Q: What does DFT (PBEsol) give for Ti substituting for Y in Y2Fe3Si (P63/mmc) (1 in 12) (remark: doubtful)?
A: The lattice constant a is 5.068 Å, the lattice constant c is 8.097 Å, the mean distance from the doped site to its 16 nearest neighbours is 2.927 Å and the change in volume per atom is -1.661 %.

Q: What does HSE03 give for HfTi4MoN6 (C2/m)?
A: The density of states within about 0.4 eV of the Fermi level is 0.321 states/eV per atom.

Task: estimate the DFT (PBEsol) result for a Si$_{Ga}$ center in CrCo$_{2}$Ga Heusler alloy (1 in 8).
Answer: substitution energy -1.04 eV

Q: What does DFT (r2SCAN) give for MnPt$_{14}$Pd (P4/mmm)?
A: The lattice constant a is 5.540 Å and the lattice constant c is 7.919 Å.

Task: estimate the HSEsol result for a Sc$_{Hf}$ center (site 1 of 2) in Hf$_{2}$TiNbSi$_{8}$ (Pm) (1 in 4).
Answer: density of states within about 0.4 eV of the Fermi level 0.231 states/eV per atom

Q: What does DFT (PBEsol) give for Ca2Bi2O7 (Imma)?
A: The volume is 14.1 Å³ per atom.

Q: What does hybrid DFT (HSE06) give for the (11-20) facet of Ta$_{4}$SnC$_{2}$P (P-6m2) (8.1 Å film)?
A: The theoretical band gap is 0.00 eV.

Task: estimate the HISS result for Pt substituting for Si in beta-Si3N4 (P63/m) (1 in 18).
Answer: theoretical gap between filled and empty levels 2.252 eV

Q: What does DFT (r2SCAN) give for the (110) facet of MgZr$_{2}$Ir$_{3}$ (P4/mmm) (9.3 Å film)?
A: The mean distance to the nearest neighbour is 2.692 Å, the distance between the film's outermost nuclei is 7.280 Å and the shortest distance between two atoms is 2.605 Å.

Q: What does DFT (PBEsol) give for a Mn$_{i}^{0}$ center in SrB$_{2}$MnO$_{6}$ (R-3) (40-atom cell)?
A: The net spin moment of the cell is 19 μB and the largest spin moment on one atom is 3.927 μB.

Q: What does rVV10 give for In$_{2}$S$_{2}$Se (R-3m) (remark: without LO-TO splitting)?
A: The highest zone-center phonon is 265 cm⁻¹.

Q: What does hybrid DFT (HSE06) give for the (010) facet of In$_{4}$NP$_{2}$As (Cm) (6.0 Å film)?
A: The theoretical band gap is 1.33 eV.

Q: What does PET-OMat-S (machine-learned potential) give for a V$_{S}^{0}$ center (site 2 of 3) in ordered ZnS$_{0.375}$Se$_{0.375}$Te$_{0.25}$ (P3m1) (48-atom cell, from the pure elements)?
A: The formation energy is 3.58 eV.

Experimentally, undoped InSe (P-6m2) has a band gap of 1.31 eV (4 K, near-band-edge photoluminescence peak).
Q: What does HSE06+D3(BJ) give for Na substituting for Se (site 2 of 2) in epsilon-InSe (P-6m2) (1 in 16) (remark: doubtful)?
A: The theoretical widest gap near the Fermi level is 0.578 eV, the net spin moment of the cell is 0.500 μB and the largest spin moment on one atom is 0.047 μB.

Q: What does DFT (r2SCAN) give for an Al$_{Sc}^{0}$ center (site 1 of 2) in Sc$_{2}$In$_{3}$AlN$_{6}$ (Cm) (24-atom cell)?
A: The theoretical widest gap near the Fermi level is 1.741 eV and the theoretical gap between filled and empty levels is 1.741 eV.

Task: estimate the DD-r2SCANH result for a Sc$_{Y}$ center in YPb$_{2}$SbO$_{6}$ (C2/m) (1 in 4).
Answer: theoretical widest gap near the Fermi level 4.015 eV and theoretical gap between filled and empty levels 4.015 eV